Measurements on unstrained Sb2S3 (Pnma) find a smallest direct gap of 1.72 eV (single crystal, optical absorption). HISS gives monoclinic Sb2S3 (No. 11) (lattice fixed to that of Sb2Se3) a theoretical minimum direct energy gap of 1.605 eV.

PBEsol gives monoclinic RbK2Cu3Cl6 (No. 12) a heat of formation of -1.18 eV per atom.

LDA predicts that Al3BAs2P2 (Fmm2) has a K_0 of 95 GPa.

When Y2O3 (Ia-3) is measured, the volume is 14.87 Å³/atom (diffraction). SevenNet-l3i5 (machine-learned potential) gives orthorhombic Y2O3 (No. 60) an average volume per atom of 14.5 Å^3/atom.

PBEsol gives tetragonal ZnTlInSnP4 (No. 82) a heat of formation of -0.09 eV per atom.

HSE06 predicts that LaAsS2 (Cm) has a theoretical minimum direct energy gap of 1.321 eV.

HSE06 gives rhombohedral KLa2FeO6 (No. 148) (remark: without LO-TO splitting) an ω_max(Γ) of 652 1/cm.

PET-MAD-S 1.6 (machine-learned potential) predicts that monoclinic InAlTe3 (No. 9) has a lowest zone-centre optic mode frequency (negative when imaginary) of 39.30 1/cm.

r2SCAN predicts that trigonal In3AlN3P (No. 156) has a heat of formation of -0.29 eV per atom.

r²SCAN+D3(BJ)-ATM gives tetragonal ZrIn2Ga (No. 139) a density of states within about 0.2 eV of the Fermi energy of 0.274 states/eV per atom and an average electron speed at the Fermi level of 7.974 10⁵ m/s.

HSE06 predicts that Ti4Zn (I4/mmm) (-1.2% biaxial strain in the (100) plane) has a theoretical electronic band gap of 0.00 eV.

WC predicts that K2SeS (P63mc) has a theoretical minimum direct energy gap of 1.154 eV.

PBEsol+DMFT predicts that SrNiGe3 (Fmm2) has a largest paramagnetic-state d-shell local moment at long times of 0.004 μ_B, a largest instantaneous d-shell magnetic moment of 0.968 μ_B and a quasiparticle mass enhancement factor m*/m_b of 1.073.

PBEsol+D3 predicts that monoclinic CsHgBrICl (No. 11) (remark: doubtful: it includes the strain energy of another functional's geometry) has a ΔE_mix vs. P21/m CsHgBrI2 and P21/m CsHgBrCl2 of -12.31 meV/atom.

PBEsol gives orthorhombic Mg2HgO3 (No. 47) (remark: without LO-TO splitting) an ω_max(Γ) of 552 1/cm.

rVV10 gives trigonal ZrTi2Te6 (No. 162) a lattice parameter along the a axis of 6.759 Å, a c-axis lattice parameter of 6.638 Å, a mass per unit volume of 6.023 g/cm³ and an avg. NN distance r_NN of 2.829 Å.

PBEsol predicts that tetragonal YPd2Ge2 (No. 139) (uniaxial [100] strain of +0.5%) has a lowest zone-centre optic mode frequency (negative when imaginary) of 76.90 1/cm.

PBEsol gives Pb3CdS2Se2 (R3m) (remark: doubtful) an electron effective mass of 0.14 m_e.

HSE06 gives monoclinic Ba2CuAgCd2S5 (No. 8) (+1.5% (001) biaxial strain) a longest Cu–neighbour distance in the first coordination sphere of 2.340 Å and an out-of-plane strain normal to (001) of -1.661 %.

HSE06+D3(BJ) predicts that AsSI (C2/m) has a theoretical minimum direct energy gap of 2.061 eV and a hole effective mass (harmonic mean over directions) of 0.463 m_e.

OFR2 gives trigonal Ti4CSb2P (No. 164) a density of states within about 0.2 eV of the Fermi energy of 0.660 states/eV per atom.

PBEsol gives tetragonal LaZnSn2 (No. 129) an elastic constant C33 of 74.21 GPa, an elastic constant C44 of 41.31 GPa, a Poisson's ratio from the Hill-averaged bulk and shear moduli of 0.255, a polycrystalline longitudinal sound velocity of 3.876 km/s, a polycrystalline shear wave velocity of 2.224 km/s and an elastic-constant Debye temperature T_D of 252.4 K.

PET-OMAD-S (machine-learned potential) gives KIrS2 (P63/mmc) a lowest zone-centre optic mode frequency (negative when imaginary) of 39.30 1/cm.

Experimentally, NaNO2 (Imm2) has an optical gap of 3.14 eV (single crystal, 298 K, approximate, optical absorption edge). HSE06 predicts that ferroelectric NaNO2 has a theoretical minimum direct energy gap of 4.659 eV.